{"formula": "CaMgVI6", "sg": "P312", "case": "-1% biaxial strain in the (0001) plane", "xc": "MACE-MPA-0+D3(BJ) (machine-learned potential)", "lowest zone-center optical phonon frequency (negative if imaginary) [cm^-1]": 46.22}
{"formula": "Al2MoNi", "sg": "Cmmm, no. 65", "xc": "HISS", "density of states N(E) averaged over approximately E_F ± 0.4 eV [states/eV per atom]": 0.279}
{"formula": "calcium titanate", "sg": "R-3, no. 148", "xc": "LDA+U", "computed bandgap [eV]": 4.0, "measured": "CaTiO3 (Pnma): band gap = 3.4 eV"}
{"formula": "In2AlGaSe4", "sg": "C2", "xc": "r2SCAN", "electron effective mass m* [m0]": 0.30}
{"formula": "FrMnBr3", "sg": "P63/mmc", "xc": "MGGAC", "remark": "not the ground state", "maximum spin magnetic moment on a single atom [μ_B]": 4.578}
{"formula": "ordered Ga0.5Al0.5P", "sg": "R3m, no. 160", "case": "at a pressure of 1.5 GPa", "xc": "SevenNet-l3i5 (machine-learned potential)", "cell volume per atom [Å³/atom]": 20}
{"formula": "Na2LaTlI6", "sg": "R3", "xc": "PBEsol", "reciprocal of the direction-averaged inverse hole effective mass [m0]": 1.646, "polycrystalline shear modulus in the Voigt-Reuss-Hill approximation [GPa]": 3.79, "VRH-averaged elastic modulus E [GPa]": 10.38, "elastic stiffness constant C11 [GPa]": 17.58, "elastic stiffness constant C12 [GPa]": 11.27}
{"formula": "CaLiP", "sg": "P63/mmc, no. 194", "xc": "r2SCAN", "computed min. direct gap [eV]": 1.943}
{"formula": "TiGeSi2O8", "sg": "Immm, no. 71", "case": "(001) biaxial strain, ε = +0.8%", "xc": "MACE-MPA-0 (machine-learned potential)", "E_strain [meV/atom]": 2.554, "average in-plane stress (σ_xx + σ_yy)/2 (tensile > 0) [GPa]": 5.538}
{"formula": "YInSTe", "sg": "R3m, no. 160", "xc": "HSE06", "computed min. direct gap [eV]": 2.653, "reciprocal of the direction-averaged inverse hole effective mass [m0]": 0.312, "polycrystalline shear modulus in the Voigt-Reuss-Hill approximation [GPa]": 13.43, "VRH-averaged elastic modulus E [GPa]": 33.72, "elastic stiffness constant C11 [GPa]": 60.92, "elastic stiffness constant C12 [GPa]": 18.83}
{"formula": "Co2FeAl", "sg": "Fm-3m, no. 225", "case": "[001] axis strained uniaxially by -1.2%", "xc": "LDA", "density of states N(E) averaged over approximately E_F ± 0.2 eV [states/eV per atom]": 0.499, "⟨v_F⟩ [10⁵ m/s]": 3.789, "spin polarization near E_F [%]": -10.76, "maximum spin magnetic moment on a single atom [μ_B]": 2.538, "E_strain [meV/atom]": 0.960, "uniaxial normal stress (compression negative) [GPa]": -2.256, "measured": "CoFe0.5Al0.5 (Pm-3m): ordered moment = 2.68 μB (film, 10 nm, for Fe, 300 K, XMCD sum rules)"}
{"formula": "Rh4SiP", "sg": "R-3m", "xc": "PBEsol", "remark": "without LO-TO splitting", "maximum zone-center phonon frequency (no LO-TO splitting) [cm^-1]": 384}